Calculated properties

| Compound | Space group | System | Method | Remark | Result | expt. |
|---|---|---|---|---|---|---|
| NaAuH₂ | No. 166 | - | r2SCAN+D3(BJ) | - | ΔEf -0.2 eV per atom | - |
| La3CoSn | Pm-3m | -0.8% biaxial strain in the (111) plane | LDA | - | cell volume per atom 28 Å³/atom | - |
| Ti₂In | No. 63 | -0.75% (001) biaxial strain | HSEsol | - | cell volume per atom 18 Å³/atom | - |
| TaW₂S₂Se₄ | No. 156 | - | rVV10 | - | elastic stiffness coefficient c33 49.70 GPa; elastic stiffness coefficient c44 11.38 GPa; polycrystalline Poisson's ratio ν (Hill average) 0.255 | - |
| KPbSb | No. 186 | - | HSE | - | computed Eg 0.6 eV | - |
| VWRuC | P-6m2 | - | r²SCAN | - | ΔEf -0.3 eV per atom | - |
| MnReIr₁₀ | No. 12 | - | r²SCAN | - | cell volume per atom 14 Å³/atom | - |
| SrYAu2Zn2 | P-3m1 | - | r²SCAN | - | c-axis resistivity–mean free path product 30.79 10⁻¹⁶ Ω m² | - |
| HgCd₅S₃Se₃ | No. 156 | - | PBE0 | - | computed Eg 1.9 eV | - |
| I₂BrF | No. 12 | - | PBEsol+D3 | doubtful: it relaxed to a cell whose proportions differ from the given one's by over 8% | ΔEf -1.0 eV per atom | - |
| WAu₅ | No. 65 | - | r²SCAN | - | lowest zone-center optical phonon frequency (negative if imaginary) 53.11 cm⁻¹ | - |
| low-pressure Mg₃BN₃ | - | +0.8% (101̄0) biaxial strain | r²SCAN | - | cell volume per atom 12 Å³/atom | unstrained Mg3BN3 (P63/mmc): volume 12.46 Å³/atom (diffraction) |